DFT results

With r2SCAN+rVV10, we obtain for Re substituting for Si in Ba3SiO5 (I4/mcm) (1 in 4) an energy of substitution of 7.04 eV.
Calculations on a (11-20)-oriented surface of C1 Cr2 N3 Ti2 (R-3m) (4.4 Å film) with TASK (remark: doubtful) yield a work function φ of 3.84 eV.
With DFT-LDA, we obtain for Pb substituting for In (site 3 of 5) in In5P2Sb3 (Cm) (1 in 15) (remark: doubtful: it includes the strain energy of another functional's geometry) an energy of substitution of 1.01 eV.
With r2SCAN+SOC, we obtain for InGaN2 (Pmc21) (remark: doubtful: it includes the strain energy of another functional's geometry) a formation energy from the elements of -0.34 eV/atom.
Calculations on Sr_K in K1 La1 O2 (P6_3/mmc) (1 in 8) with r²SCAN yield a cell parameter a of 3.698 angstrom, a lattice constant c of 12.41 angstrom, a ⟨d⟩ from the doped site to its 6 NNs of 2.676 angstrom and a volume change per atom of -1.559 %.
With HISS, we obtain for As1 Cd1 Ge1 P1 Sn1 (P1) a density of states N(E) averaged over approximately EF ± 0.4 eV of 0.027 states/eV per atom.
Calculations on Fe_Pd (site 1 of 2) in TiAl3-type TaPd3 (1 in 27) with BEEF-vdW (remark: doubtful: it includes the strain energy of another functional's geometry) yield an energy of substitution of 0.92 eV.
Calculations on Ti4GaC3 (P63/mmc) with vdW-DF2 yield a density of states N(E) averaged over approximately EF ± 0.4 eV of 0.281 states/eV per atom.
With rigid-ion Morse (force field), we obtain for MgZnSnO4 (Imma) a volume of 11.5 A^3/atom.
With r²SCAN, we obtain for Ge_C in C1 Cd1 N2 (R-3m) (1 in 16) a cell parameter a of 3.554 angstrom, a lattice constant c of 14.72 angstrom, a ⟨d⟩ from the doped site to its 2 NNs of 1.673 angstrom and a volume change per atom of 1.539 %.
Calculations on neutral Al_Ru in Al3 Hf2 Ru1 (R-3m) (24-atom cell, from the pure elements) with rev-vdW-DF2 (remark: doubtful: it includes the strain energy of another functional's geometry) yield a defect formation energy of 0.67 eV.
Calculations on Sb substituting for As in CaYNi2As2 (P-3m1) (12.5% Sb) with r²SCAN yield a cell parameter a of 4.043 angstrom, a lattice constant c of 8.099 angstrom, a ⟨d⟩ from the doped site to its 3 NNs of 2.451 angstrom and a volume change per atom of 2.135 %.
With GGA-PBEsol, we obtain for Na substituting for Sr in α-Sr2VO4 (I4/mmm) (1 in 10) a density of states N(E) averaged over approximately EF ± 0.4 eV of 0.334 states/eV per atom, a DOS spin polarization near EF of 49.43 %, a cell spin magnetic moment of 2.428 μ_B and a max. atomic spin moment ms of 0.402 μ_B.
With HSE, we obtain for Sb_P (site 2 of 2) in ordered TaAs0.4P0.6 (P-6m2) (1 in 9) (remark: doubtful: it includes the strain energy of another functional's geometry) an energy of substitution of 2.86 eV.
Calculations on W_Cd in chalcopyrite CdSiAs2 (I-42d) (1 in 8) with DD-RSH-CAM yield a calculated gap between the highest occupied and lowest unoccupied levels of 0.742 eV.
Calculations on ordered MgAg2Sn0.5Ge0.5Se4 (C2) with DFT-LDA (remark: doubtful: it includes the strain energy of another functional's geometry) yield a formation energy from the elements of -0.40 eV/atom.
Calculations on K1 Rb1 Se5 (Cm) with HSE yield a calculated direct band gap of 1.906 eV and a hole effective mass (harmonic mean over directions) of 0.541 m₀.
Calculations on neutral Va_Ga (site 2 of 2) in Cs1 Ga1 Se2 (C2) (32-atom cell, from the pure elements) with AM05 (remark: doubtful: it includes the strain energy of another functional's geometry) yield a defect formation energy of 3.75 eV.
With r2SCAN+D3(BJ), we obtain for neutral Va_Rh in In1 Mg2 Rh4 Ti1 (P4/mmm) (32-atom cell, from the pure elements) a defect formation energy of 2.13 eV.
With GGA-PBEsol, we obtain for neutral Ga_In (site 3 of 5) in As2 Ga2 In5 P5 (Cm) (42-atom cell, from the pure elements) (remark: doubtful: it relaxed to a cell whose proportions differ from the given one's by over 8%) a defect formation energy of -0.27 eV.
Calculations on the (010) surface of Sc5ZrP6 (C2/m) (5.6 Å film) with GGA-PBEsol yield a work function φ of 4.02 eV.
With DFT-LDA, we obtain for CaWO4 (P2/c) a volume of 12.1 A^3/atom. Measurements on CaWO4 (I41/a) find a volume of 13.03 Å³/atom (diffraction).
Calculations on TlAsTe2 (R3m) with r²SCAN (remark: doubtful) yield a hole effective mass (harmonic mean over directions) of 0.678 m₀.
With r²SCAN, we obtain for the (010) surface of Ti5FeN6 (C2/m) (8.9 Å film) (remark: not the ground state) a work function φ of 3.26 eV.